Computed values

crystal, symmetry, functional, result, measured
cubic thallium antimonide (TlSb), #225, GGA-PBE, net magnetic moment 0.00 μB per atom, -
rhombohedral Ra2CuCd, #160, anisotropic Eliashberg theory in r2SCAN, superconducting temperature by anisotropic Eliashberg theory in r2SCAN 0.0 K, -
Pd6TlTe2, I4mm, r2SCAN+rVV10, width of the hyperbolic range of photon energy 0.00 eV; chroma C* 1; lightness L* 83; redness a* -1; yellowness b* 1; least plasma energy over polarisations 1.87 eV, -
orthorhombic Al2SiO5, #44, r²SCAN, volume 14.3 Å³ per atom, Al2SiO5 (P-1): volume 9.19 Å³/atom (diffraction)